DFT results

| Compound | Symmetry | Functional | Result | experiment |
|---|---|---|---|---|
| CdI2-type VI2 | P-3m1 | r²SCAN+U+rVV10 | total magnetic moment per atom 0.00 Bohr magnetons per atom | - |
| Pb2(BF4)F3 | #9 | PBE | E_f -2.56 eV/atom | - |
| RbCd4Sb3 | #63 | r²SCAN+rVV10 | modulus of rigidity (G) 14 GPa; Young's modulus (Y) 37 GPa | - |
| NiMn2SbO6 | #1 | PBE+U | density 5.59 g/cm³ | - |
| K2HgTe | #225 | HSE06 | computed minimum direct band gap 2.37 eV | - |
| BaMg4GeSb2 | #166 | r²SCAN | density 4.04 g/cm³; decomposition energy (negative if stable) 16 meV/atom; cohesive energy (E_coh) 2.95 eV/atom | - |
| V3W2Os3 | Pmm2 | r²SCAN | volume per atom 14.4 Å³ per atom | - |
| NaBiMgIrO6 | R3 | r²SCAN | decomposition energy (negative if stable) 15 meV/atom | - |
| orthorhombic Li2NiO2 | - | HSE06 | HSE06 bulk modulus 110 GPa; HSE06 shear modulus G 59 GPa; modulus of elasticity (HSE06) 150 GPa | - |
| Ba3Zr2O5(O2)2 | #36 | r²SCAN+rVV10 | E_f -3.00 eV/atom | - |
| ZrNiSn | P63/mmc | r²SCAN | volume per atom 18.2 Å³ per atom | ZrNiSn (F-43m): volume = 19.04 Å³/atom (diffraction) |
| A-type lanthanum(III) oxide | - | r²SCAN, Reuss's bound at 300 K | Reuss bulk modulus K_R at 300 K (r2SCAN) 111 GPa | bulk modulus = 102 GPa (powder, high-pressure X-ray diffraction) |
| Cs3SbF6 | #146 | r²SCAN | total magnetic moment per atom 0.00 Bohr magnetons per atom | - |
| Mn3Se2S | #189 | r²SCAN+rVV10 | total magnetic moment per atom 0.00 Bohr magnetons per atom | - |
| perovskite SrBiO3 | - | HSE06 | computed minimum direct band gap 2.02 eV | - |
| Si4As2O11 | P3m1 | r²SCAN+rVV10 | density 2.72 g/cm³; decomposition energy (negative if stable) 67 meV/atom; cohesive energy (E_coh) 5.81 eV/atom | - |
| Cs3NiO2(O2)2 | #2 | r²SCAN+U | total magnetic moment per atom 0.10 Bohr magnetons per atom | - |
| Pt4Cu3Al | #229 | r²SCAN | volume per atom 13.5 Å³ per atom | - |
| Ni2Mn3O8 | #2 | r²SCAN+U | density 5.42 g/cm³; decomposition energy (negative if stable) 27 meV/atom | - |
| 1H-CaAlSi | P-6m2 | PBE | density 2.36 g/cm³; decomposition energy (negative if stable) 2 meV/atom; cohesive energy (E_coh) 3.69 eV/atom; density of states at the Fermi energy 0.35 per eV per atom | - |
| sodium holmium tetrafluoride (NaHoF4) | #123 | r²SCAN+rVV10 | E_f -4.07 eV/atom | NaHoF4 (alloy, P-6): formation enthalpy = -2308 kJ/mol (298 K, oxide melt solution calorimetry) |
| KAs2F7 | #2 | the learned potential PET-MAD, at its own relaxed structure and not DFT's | MLIP-relaxed volume 16.08 Å³ per atom; MLIP formation energy (MLIP-relaxed structures) -2.435 eV/atom; MLIP energy above competing phases (MLIP-relaxed structures) 34 meV/atom | - |
| WCoB | #62 | PBE | bulk modulus 334 GPa | - |
| Li3BeCd2P3 | #9 | r²SCAN | total magnetic moment per atom 0.00 Bohr magnetons per atom | - |